Calculated properties

Formula, Symmetry, Case, Method, Remark, Computed VBM–CBM gap [eV], measured
Cs3K2LiSb2, #166, -, r2SCAN+D4, -, 1.6, -
Ba2CaNbSe6, #12, -, HSE06 hybrid DFT, -, 0.0, -
beta-As2Te3, #166, "biaxial ε_∥ = -0.8%, (0001) plane", HSE06+D3(BJ), -, 0.3, unstrained As2Te3 (C2/m): band gap = 1.0 eV (298 K)
CdPt5P, #123, using the MgPt5P cell parameters, HSEsol, -, 0.0, -
GeP, #166, -, HSE06+D3(BJ), -, 0.0, GeP (C2/m): band gap = 0.9 eV
Cs2Na2SeTe, #99, -, HSE06 hybrid DFT, -, 2.8, -
YBS3, C2/m, +0.75% biaxial strain in the (001) plane, DFT (PBEsol), -, 1.2, -
BaMg2O3, Immm, +0.8% biaxial strain in the (100) plane, HSE06 hybrid DFT, -, 4.7, -
TaRuFe4, F-43m, -, WC, -, 0.0, -
Sn3PbSi2, #44, "+3.6% (100) biaxial strain, out-of-plane dimension fixed", PBEsol+D3, -, 0.0, -
Pd2PtSn, P4/mmm, -, HISS, -, 0.0, -
RbCsIn2Se4, #187, using the RbCsSc2Se4 cell parameters, LDA (VWN), -, 1.0, -
InGa2Te2Se, #8, "+3% (001) biaxial strain, out-of-plane dimension fixed", HISS+SOC, -, 1.7, -
HfZrCo2Zn, Imm2, -, OFR2, -, 0.0, -
MgZn2Sc2O6, #160, -, DFT (PBEsol), -, 2.5, -
TaNb2Cr2Mo, #65, "+2.4% (010) biaxial strain, out-of-plane dimension fixed", SCAN, -, 0.0, -
RbSrMg4, #216, -, DFT-LDA, -, 0.0, -
Lu2Al2GaN5, #166, uniaxially strained by -1.2% along [1-100], PBE0, -, 2.8, -
CO2, #166, under 6 GPa, GW (G0W0 from r2SCAN), "doubtful: the step to a band edge, which was taken from another method's bands, may not hold here", 10.6, -
AuPSe2, #1, -, r2SCAN+D3(BJ), -, 0.0, -
BaSrBiSbO6, #8, -, HSE06 hybrid DFT, -, 3.0, -
AuTlBr4, #12, -, HISS+SOC, -, 1.9, -
FrAu3S2, #12, -, HSE06 hybrid DFT, -, 2.6, -
Ba2SbBr, #123, -, r2SCAN+rVV10, -, 0.0, -
Sr2ZnTe2F2, P-4m2, -, GW (G0W0 from r2SCAN), -, 3.3, -
Mg2AlNbO6, #146, -, r2SCAN+rVV10, -, 4.2, -
K2AuAs, #63, -, HLE17, -, 1.7, -
ZrV3C2N2, #47, -, WC, -, 0.0, -
BaSrHfPtO6, #8, -, HSE06 hybrid DFT, -, 3.5, -
CaNiGa6, P4/mmm, on the lattice of CaAuGa6, DFT (PBEsol), -, 0.0, -
Rb2MgGeTe4, I-42m, -, B3LYP, -, 2.0, -
TaSbO5, #85, -, HSE06 hybrid DFT, -, 4.1, -